| formula | symmetry | case | observed | method | remark | result |
|---|---|---|---|---|---|---|
| ordered AlP0.4Sb0.6 | I-4m2, No. 119 | - | - | PET-OMat-S+D3(BJ) (machine-learned potential) | - | second-order elastic constant C44 43.30 GPa; Poisson's ratio (Voigt–Reuss–Hill average) 0.282; calculated Vickers hardness (empirical relation) 4.985 GPa; polycrystalline P-wave velocity 5.426 km/s; isotropic aggregate VS 2.988 km/s; Debye temperature from elastic constants 338.0 K |
| InMnGaF6 | P312, No. 149 | biaxially strained by -1.5% in the (0001) plane | - | PBEsol0 | without LO-TO splitting | top zone-centre optical mode 526 1/cm |
| Mg2HgZnSe4 | I-42m, No. 121 | - | - | DFT (PBEsol) | doubtful | mean clamped-ion dielectric constant 6.891; orientationally averaged refractive index in the long-wavelength limit 2.625 |
| Ca2Ga4Se5S3 | P1, No. 1 | - | - | PET-MAD-S 1.6 (machine-learned potential) | - | heat of formation -1.22 eV per atom |
| HgBe3S2Se2 | Pmm2, No. 25 | biaxially strained by +1.6% in the (001) plane | - | MACE-MPA-0 (machine-learned potential) | - | volume 19.0 Å^3/atom |
| ordered ReAs1.5P2.5 | P1, No. 1 | - | - | r2SCAN meta-GGA | - | theoretical density 7.236 g cm⁻³; mean nearest-neighbour distance 2.311 Å; unit-cell parameter a 5.374 Å; length of lattice vector b 6.181 Å; cell parameter along the c axis 6.200 Å; mean bond length between the Re site and its 6 nearest neighbours 2.424 Å |
| ZnMg3S3Se | R3m, No. 160 | - | - | SevenNet-l3i5+D3(BJ) (machine-learned potential) | - | volume 22.4 Å^3/atom |
| Zn6Te5O | P31m, No. 157 | - | - | r2SCAN meta-GGA | - | theoretical density 5.805 g cm⁻³; mean nearest-neighbour distance 2.359 Å; unit-cell parameter a 7.157 Å; cell parameter along the c axis 6.747 Å; average distance from O to its 4 nearest neighbors 2.034 Å; average distance from Te to its 4 nearest neighbors 2.655 Å |
| CrGe2 | I4/mmm, No. 139 | - | - | DFT (PBEsol) | without LO-TO splitting | top zone-centre optical mode 285 1/cm |
| Sc3TiCu4 | P4/mmm, No. 123 | - | - | WC | - | density of states within about 0.2 eV of the Fermi energy 0.851 states/eV per atom; spin polarization P close to the Fermi level 15.34 %; max. atomic spin moment ms 0.456 μ_B |
| Mg2TiSn | P4/mmm | - | - | r2SCAN meta-GGA | - | density of states within about 0.2 eV of the Fermi energy 0.555 states/eV per atom; average band velocity magnitude at EF 4.015 10⁵ m/s; Drude plasma energy ħω_p averaged over directions 3.895 eV; unscreened plasma energy in the basal plane 4.075 eV; unscreened plasma frequency along c 3.509 eV; bulk resistivity × MFP, directional mean 16.91 10⁻¹⁶ Ω m² |
| Ag2ScPd2 | C2/m, No. 12 | - | - | HSE03 | - | volume 17.0 Å^3/atom |
| In2AlPSb2 | Cm, No. 8 | - | - | DFT-LDA | doubtful: the gap is so narrow that the bands may be inverted | orientationally averaged effective hole mass (harmonic average) 0.070 m0 |
| Cd5Se3Te2 | Immm | - | - | r2SCAN+rVV10 | - | density of states within about 0.2 eV of the Fermi energy 0.177 states/eV per atom |
| chalcopyrite zinc tin phosphide | - | +1.6% strain along [001], no Poisson relaxation | - | DFT (PBEsol) | - | lowest q = 0 optical phonon frequency ν_opt (minus sign if imaginary) 81.27 1/cm |
| Ag3NbS2TeSe | Cm | +1% biaxial strain in the (001) plane | - | HISS | - | calculated energy gap 2.29 eV |
| NbPt2Se4Te2 | C2/m, No. 12 | constrained to the VPt2Se4Te2 lattice | - | rVV10 | - | lowest q = 0 optical phonon frequency ν_opt (minus sign if imaginary) -133.7 1/cm |
| Ru3Mo3Al2 | R32, No. 155 | - | - | DFT (PBEsol) | - | heat of formation -0.17 eV per atom |
| Rb3TaTeSePo2 | Cm, No. 8 | - | - | rev-vdW-DF2 | - | orientationally averaged effective hole mass (harmonic average) 0.722 m0 |
| MgZrIrGa | F-43m, No. 216 | - | - | HSE06 hybrid DFT | - | lowest q = 0 optical phonon frequency ν_opt (minus sign if imaginary) 139.4 1/cm |
| ordered Ba0.5Ca0.5N6 | Pm, No. 6 | - | - | vdW-DF | - | electron effective mass m* 2.65 m0 |
| Ga4P3Sb | P-43m | - | - | DFT (PBEsol) | - | volume 22.1 Å^3/atom |
| Ga4AlInN2As4 | P1 | - | - | PET-OMat-S (machine-learned potential) | - | heat of formation -0.24 eV per atom |
| ordered Sc0.5Al0.5N | R-3m, No. 166 | - | - | optB88-vdW | - | volume 9.9 Å^3/atom |
| Pd5Sn | C2/m, No. 12 | biaxially strained by -1.5% in the (010) plane | - | HSE06 hybrid DFT | - | density of states within about 0.2 eV of the Fermi energy 0.361 states/eV per atom; E(ε) − E(0) 3.569 meV per atom; average in-plane stress (σxx + σyy)/2 (tensile > 0) -2.765 GPa |
| YO2 | P-1, No. 2 | - | YO2 (P21/c): volume = 17.16 Å³/atom (diffraction) | HSE06 hybrid DFT | - | volume 13.4 Å^3/atom |
| Zn6SeSTe4 | I222, No. 23 | biaxially strained by -0.8% in the (010) plane | - | r2SCAN+rVV10 | - | volume 23.0 Å^3/atom |
| ZrNi2Si2 | I4/mmm, No. 139 | pressurized to 5 GPa | ZrNi2Si2 (I4/mmm) at ambient pressure: volume = 13.61 Å³/atom (diffraction) | WC | - | volume 13.2 Å^3/atom |
| NbTa2MoB4 | Amm2, No. 38 | - | - | DFT (PBEsol) | - | Debye temperature from elastic constants 651.0 K |
| Ag2Pd3Zn | P4/mmm, No. 123 | - | - | N12 | - | lowest q = 0 optical phonon frequency ν_opt (minus sign if imaginary) 106.0 1/cm |
| Bi2S2BrI | Pmm2, No. 25 | constrained to the Lu2S2BrI lattice | - | r2SCAN+D3(BJ) | - | calculated energy gap 1.82 eV |
| gamma-titanium aluminide | P4/mmm, No. 123 | - | - | DFT (PBEsol) | - | volume 15.8 Å^3/atom |